r2SCAN run on CsGeTaS5 in P1 finished: ion-clamped dielectric constant = 5.83
HSE06 run on NaCl-type SrO finished: mean atomic volume = 17.1 Å³/atom [experiment: volume 17.18 Å³/atom (diffraction)]
r²SCAN+rVV10 run on Tl2(C3H6)(B12H12) in P3 finished: magnetic moment per atom = 0.00 μB/atom
r2SCAN run on PtLi8O6 in R-3 finished: heat of formation = -1.80 eV atom⁻¹
HSE06 run on CsCN in Pmmn finished: computed lowest direct bandgap = 6.78 eV
r2SCAN run on FeTe in Amm2 finished: mean atomic volume = 21.6 Å³/atom [experiment: FeTe (P63/mmc): volume 17.67 Å³/atom (diffraction)]
r²SCAN+rVV10 run on AlCsAs2 in P42/mnm finished: mean atomic volume = 29.4 Å³/atom
r²SCAN+rVV10 run on Ba2H3I in P-3m1 finished: density = 4.82 g/cc, E_compound − E_competing phases = -12 meV/atom, cohesion energy = 3.23 eV atom⁻¹
r2SCAN run on LuTlLi2O4 in P21/m finished: static dielectric constant ε0 = 15.4
DD-RSH-CAM with spin-orbit coupling run on Rb2H2TeSe in Pmc21 finished: computed E_gap = 3.97 eV
r2SCAN run on Li2MgNi3N3 in P-62m finished: heat of formation = -0.21 eV atom⁻¹
r2SCAN run on ReOsO6 in P4/mmm (remark: the magnetic order is undecided) finished: largest atom-resolved magnetic moment = 0.16 μ_B, volume magnetization μ0M = 0.00 T, abs(P(EF)) = 0.0 %, energy gain of the FM state over the most stable alternative spin configuration = -0.6 meV per magnetic atom